Calculated properties

* Hf₃Mg₂N in R3m: DFT-r2SCAN volume per atom 19 A^3/atom
* neodymium oxytelluride in I4/mmm: DFT-r2SCAN volume per atom 21 A^3/atom; vs observed: volume 20.75 Å³/atom (diffraction)
* bismuth vanadate in P4̄3m: DFT-r2SCAN volume per atom 17 A^3/atom; vs observed: BiVO4 (Pbcn): volume 13.51 Å³/atom (diffraction)
* Cu₄O₅ in P4̄m2: DFT-PBEsol volume per atom 11 A^3/atom
* Rb₃S₁₂Sc₈ in P3̄m1: DFT-r2SCAN volume per atom 23 A^3/atom
* O₃RaSc in Pm3̄m: DFT-r2SCAN volume per atom 15 A^3/atom
* AlOs₃Si₂ in P3̄m1: DFT-r2SCAN volume per atom 13 A^3/atom
* Co₂HoIn in Pmma: DFT-r2SCAN volume per atom 18 A^3/atom
* ordered LiSrSb₀.₇₅As₀.₂₅ in Pm: r2SCANh volume per atom 26 A^3/atom
* O₂SSbY in Pnma: HSE06+D3 volume per atom 17 A^3/atom
* OSc₃ in P3̄m1: SCAN volume per atom 18 A^3/atom
* Ba₇Cu₈IrO₄₈Si₁₆ in P1: DFT-HSE06 volume per atom 14 A^3/atom